Computed values

r2SCAN, Reuss's bound at 300 K gives La<sub>3</sub>Tm (space group Pm-3m) a r2SCAN Reuss-averaged bulk modulus at 300 K of 27.7 GPa. r2SCAN, Reuss's bound at 300 K predicts that Y<sub>4</sub>Ga<sub>2</sub>O<sub>9</sub> (space group P2<sub>1</sub>/c) has a r2SCAN Reuss-averaged bulk modulus at 300 K of 132.2 GPa. r2SCAN, Reuss's bound at 300 K predicts that Mg3HfNi8Ga4 (space group Pm-3m) has a r2SCAN Reuss-averaged bulk modulus at 300 K of 135.3 GPa. r2SCAN, Reuss's bound at 300 K predicts that Si<sub>2</sub>ON<sub>2</sub> (space group Cmc2<sub>1</sub>) has a r2SCAN Reuss-averaged bulk modulus at 300 K of 140.5 GPa. r2SCAN, Reuss's bound at 300 K gives DyYbMg6 (space group P4/mmm) a r2SCAN Reuss-averaged bulk modulus at 300 K of 36.6 GPa. r2SCAN, Reuss's bound at 300 K gives Al<sub>2</sub>(CN<sub>2</sub>)<sub>3</sub> (space group R-3c) a r2SCAN Reuss-averaged bulk modulus at 300 K of 92.9 GPa. Experimentally, Bi2O3 (alpha, monoclinic, P21/c) has a bulk modulus of 85.4 GPa (powder, 300 K, high-pressure synchrotron XRD). r2SCAN+rVV10, Reuss's bound at 300 K predicts that Bi2O3 (space group Fd-3m) has a r2SCAN Reuss-averaged bulk modulus at 300 K of 36.5 GPa. r2SCAN, Reuss's bound at 300 K gives Lu<sub>2</sub>Si<sub>2</sub>O<sub>7</sub> (space group P2<sub>1</sub>/c) a r2SCAN Reuss-averaged bulk modulus at 300 K of 149.6 GPa. Measurements on CrB2 (P6/mmm) find a bulk modulus of 228 GPa. r2SCAN, Reuss's bound at 300 K gives AlB2-type CrB<sub>2</sub> (space group P6/mmm) a r2SCAN Reuss-averaged bulk modulus at 300 K of 211.4 GPa. r2SCAN, Reuss's bound at 300 K gives Hf3ZrNb2Al2 (space group Pmmm) a r2SCAN Reuss-averaged bulk modulus at 300 K of 119.7 GPa. r2SCAN, Reuss's bound at 300 K gives pyrochlore Y<sub>2</sub>Pt<sub>2</sub>O<sub>7</sub> a r2SCAN Reuss-averaged bulk modulus at 300 K of 204.4 GPa. r2SCAN, Reuss's bound at 300 K predicts that Ta<sub>4</sub>Rh<sub>2</sub>C (space group Fd-3m) has a r2SCAN Reuss-averaged bulk modulus at 300 K of 258.7 GPa. r2SCAN, Reuss's bound at 300 K gives tetragonal YC2 (space group I4/mmm) a r2SCAN Reuss-averaged bulk modulus at 300 K of 108.0 GPa. Experiment gives CdAl2S4 (defect chalcopyrite, I-4) a bulk modulus of 44.6 GPa (second-order Birch-Murnaghan fit, high-pressure X-ray diffraction). r2SCAN, Reuss's bound at 300 K predicts that spinel CdAl<sub>2</sub>S<sub>4</sub> has a r2SCAN Reuss-averaged bulk modulus at 300 K of 85.4 GPa. r2SCAN, Reuss's bound at 300 K gives Mg<sub>2</sub>Cu<sub>3</sub>Zn (space group P6<sub>3</sub>/mmc) a r2SCAN Reuss-averaged bulk modulus at 300 K of 91.3 GPa. r2SCAN, Reuss's bound at 300 K predicts that Cu3Au-type MnNi<sub>3</sub> has a r2SCAN Reuss-averaged bulk modulus at 300 K of 178.8 GPa.